DFT results

SrSc2O4 [Fd-3m] was studied in r2SCAN, where its volume equals 14.2 Å³ per atom.

monoclinic YAm2TaO6 [P21/c] was studied in r2SCAN, where its volume equals 14.0 Å³ per atom.

Ni3CrTe4 [P-43m] was studied in r2SCAN, where its volume equals 22.7 Å³ per atom.

Within r2SCAN+rVV10, orthorhombic Cd(BrO3)2·2H2O [P212121] is found to have a volume of 11.3 Å³ per atom.

monoclinic ScGa2Br5 [C2/c] was studied in r2SCAN+rVV10, where its volume equals 28.8 Å³ per atom.

Within r2SCAN, orthorhombic Ba6Ag5Ga [Immm] is found to have a volume of 34.1 Å³ per atom.

Ni3Sn-type lanthanum trialuminide [P63/mmc] was studied in r2SCAN, where its volume equals 22.4 Å³ per atom.

NaRaCuF6 [P312] was studied in r2SCAN, where its volume equals 16.6 Å³ per atom.

Within r2SCAN+rVV10, CeH2Cl [P-3m1] is found to have a volume of 16.6 Å³ per atom.

rhombohedral BaMg2AgAu4 [R-3m] was studied in r2SCAN, where its volume equals 22.5 Å³ per atom.

Within r2SCAN, tetragonal Mg4IrAu3 [P4/mmm] is found to have a volume of 16.7 Å³ per atom.

Ti2AsSe2 [R-3m] was studied in r2SCAN+rVV10, where its volume equals 20.1 Å³ per atom.

monoclinic LaAgAl [C2/m] was studied in r2SCAN, where its volume equals 24.4 Å³ per atom.

tetragonal TiCo4Al3 [I4/mmm] was studied in r2SCAN, where its volume equals 11.8 Å³ per atom.

Pd5Pt6Al [Immm] was studied in r2SCAN, where its volume equals 14.9 Å³ per atom.

Within r2SCAN, Cs2LiIr(CN)6 [Fm-3m] is found to have a volume of 19.2 Å³ per atom. In the lab, Cs2LiIr(CN)6 (Fm-3m) shows a volume of 19.25 Å³/atom (diffraction).

Within r2SCAN+rVV10, rhombohedral Ag3TeS3Br [R3m] is found to have a volume of 25.1 Å³ per atom.

monoclinic Ti5S2 [C2/c] was studied in r2SCAN, where its volume equals 15.3 Å³ per atom.

Within r2SCAN+U, monoclinic Sr5Ca3Mn4Fe4O24 [Cm] is found to have a volume of 11.0 Å³ per atom.

orthorhombic Ho3Ag3Ga8 [Immm] was studied in r2SCAN, where its volume equals 18.5 Å³ per atom.

Within r2SCAN, tetragonal LaNiGeN [P4/nmm] is found to have a volume of 16.0 Å³ per atom.

Within r2SCAN, tetragonal Ba4AuO [I41/a] is found to have a volume of 40.2 Å³ per atom.

tetragonal Au5Zn3 [P4/mmm] was studied in r2SCAN, where its volume equals 16.1 Å³ per atom.

K2TlGaI4 [P2/m] was studied in r2SCAN+rVV10, where its volume equals 41.0 Å³ per atom.